Simulation summary

Task: estimate the r2SCAN result for tetragonal Co1 Ga3 in P4_2/mnm, tetragonal.
Answer: volume per atom 15.3 Å3/atom
As measured, it has a volume of 15.64 Å³/atom (diffraction).